strontium monosilicide (R-3m, #166); DFT-LDA; volume per atom: 28.6 A^3/atom [observed: SrSi (Cmcm): volume 27.64 Å³/atom (diffraction)]
MgGaAlSeS2Te (P1), +1.6% biaxial strain in the (001) plane; DFT-LDA; volume per atom: 24.4 A^3/atom
In2Ba3As3P (C2, #5), 3 GPa; r2SCAN meta-GGA; volume per atom: 30.0 A^3/atom
CdI2-type SiS2 (P-3m1), +0.5% uniaxial strain along [11-20]; r2SCAN+D3(BJ); volume per atom: 18.2 A^3/atom [observed: unstrained SiS2 (I-42d): volume 21.34 Å³/atom (diffraction)]